At the DFT-LDA level, the (11-20) surface of PbSnSSe [R3m] (8.5 Å film) (remark: doubtful: it includes the strain energy of another functional's geometry) shows a surface energy of 0.48 J/m².
Measurements on bulk RuSi (P213) find a band gap of 0.26 eV (electrical transport). According to optB88-vdW, the (110) face of B2 ruthenium monosilicide (10.2 Å thick) has a calculated band gap of 0.00 eV.
At the GGA-PBE level, the (101̄0) face of Ti₃CN₂ [P3̄m1, trigonal] (5.2 Å thick) shows a surface energy of 2.97 J/m².
According to GGA-PBE, MgZnF₄ [P4̄2₁m, tetragonal] has a lattice constant a of 4.743 Å and a lattice constant c of 6.272 Å.
According to r2SCAN+rVV10, Si substituting for Ga (site 2 of 3) in In2Ga3PAs4 [Cm] (1 in 9) has a calculated widest gap near the Fermi level of 0.225 eV and a calculated gap between filled and empty levels of 0.000 eV.
At the GGA-PBE level, the (110) face of B2 MgAg [Pm3̄m, cubic] (11.6 Å thick) shows a density of states within about 0.2 eV of the Fermi level of 0.339 states/eV per atom.
According to GGA-PBEsol, Ga incorporated on the Si sublattice (GaSi) in 2H-silicon carbide (12.5% Ga substitution) has a lattice constant a of 3.100 Å and a lattice constant c of 5.130 Å.
According to PET-MAD-S 1.6 (machine-learned potential), a neutral Mg vacancy defect (VMg) (10-fold site) in Mg₄AlSb [R3̄m, rhombohedral] (24 atoms per supercell, pure elements as reference) has a defect formation energy of 1.30 eV.
At the GGA-PBE level, a neutral W antisite on the Mo site (WMo) in WMoS₂Te₂ [P3m1, trigonal] (24 atoms per supercell, pure elements as reference) (remark: doubtful: it includes the strain energy of another functional's geometry) shows a defect formation energy of 0.40 eV.
At the DFT-LDA level, La3Y3Nb2O14 [C2] (remark: doubtful: the cell and its end members may not have kept one structure) shows an energy of mixing from La3NbO7 and Y3NbO7 in the Cmcm structure of 4.463 meV/atom.
At the PBE+D3(BJ) level, Li₂AgBr₃ [C2/m, monoclinic] shows a calculated smallest direct gap of 2.793 eV.
At the GGA-PBEsol level, RuIrSi2 [P4/mmm] shows a volume of 12.8 Å³ per atom.